crystal & space group & case & method & mean atomic volume [Å3/atom] & measured \\
\hline
WN & Pm-3m & -1% biaxial strain in the (001) plane & MACE-MPA-0 (machine-learned potential) & 11.7 & unstrained WN (P-6m2): volume 10.23 Å³/atom (diffraction) \\